{"formula": "Nb2AsP", "sg": "Imm2", "xc": "PET-OMAD-S (machine-learned potential)", "remark": "without LO-TO splitting", "top zone-centre optical mode [cm⁻¹]": 361}
{"formula": "B6As2PSb3", "sg": "P31m", "xc": "SevenNet-l3i5 (machine-learned potential)", "longitudinal sound speed in the polycrystalline material [km/s]": 6.300, "transverse elastic wave velocity in the polycrystal [km/s]": 3.517, "Debye temperature from elastic constants [K]": 469.6}
{"formula": "A-type Y2O3(0001) surface", "sg": "P-3m1", "case": "film 11.6 angstroms in thickness", "xc": "MS2", "theoretical min. direct gap [eV]": 4.476, "expt.": "bulk Y2O3 (Ia-3): band gap = 5.6 eV (approximate)"}
{"formula": "ScZrCo4", "sg": "F-43m", "case": "neutral cobalt vacancy, 24-atom supercell, referenced to the pure elements", "xc": "SevenNet-l3i5 (machine-learned potential)", "formation energy [eV]": 1.72}
{"formula": "SnSb2Te4", "sg": "R-3m", "case": "atomically thin sheet, 1-layer slab", "xc": "r2SCAN+rVV10", "remark": "doubtful: it includes the strain energy of another functional's geometry", "formation energy [eV atom⁻¹]": -0.13}
{"formula": "HgSO4", "case": "gold substitutional on mercury in a sheet, substituted fraction x = 1/4", "xc": "revPBE+D3(BJ)", "E_vac − E_CBM [eV]": 6.38}
{"formula": "PbBiFeZrO6", "sg": "Imm2", "xc": "HSEsol", "total magnetic moment per atom [μB/atom]": 0.50}
{"formula": "Hf3SnS6Se2", "case": "sheet", "xc": "SCAN", "remark": "doubtful: it includes the strain energy of another functional's geometry", "formation energy [eV atom⁻¹]": -1.33}
{"formula": "W2Mo2STe7", "sg": "Pm", "case": "atomically thin sheet, 1-layer slab", "xc": "PBE+D3(BJ)", "remark": "doubtful", "electron work function [eV]": 4.39}
{"formula": "NaPd3(1 0 0) surface", "sg": "I4/mmm", "case": "film 5.9 angstroms in thickness", "xc": "PBE", "DOS near E_F (about ±0.2 eV) [states/eV per atom]": 0.860}
{"formula": "MnAlO3", "sg": "P-1", "case": "N substituting for O (site 2 of 3), 1 in 18", "xc": "r2SCAN+rVV10", "total spin moment m_s of the cell [μB]": 1, "largest local magnetic moment (spin contribution) [μB]": 3.219}
{"formula": "tungstenite (WS2)", "sg": "P63/mmc", "case": "atomically thin sheet, 3 monolayers", "xc": "vdW-DF2", "theoretical min. direct gap [eV]": 1.535, "expt.": "bulk WS2 (P63/mmc): smallest direct gap = 1.97 eV (spectroscopic ellipsometry)"}
{"formula": "TiNiCu", "sg": "I4mm", "case": "(110) surface, 4.3 Å film", "xc": "EAM (force field)", "surface energy per unit area [J m⁻²]": 1.62}
{"formula": "PtPdSi", "sg": "I-4m2", "xc": "r2SCAN", "DOS near E_F (about ±0.4 eV) [states/eV per atom]": 0.379}
{"formula": "Sc2InN3", "sg": "P-3m1", "case": "(0001) biaxial strain ε = +3% (a {111} plane of the underlying cubic structure)", "xc": "r2SCAN", "theoretical max. energy gap near E_F [eV]": 1.472, "theoretical energy of the lowest unoccupied state relative to the highest occupied state [eV]": 1.472}
{"formula": "GaAl2As3(0 0 1) surface", "sg": "Immm", "case": "film 22.4 angstroms in thickness", "xc": "LDA", "DOS near E_F (about ±0.2 eV) [states/eV per atom]": 0.476}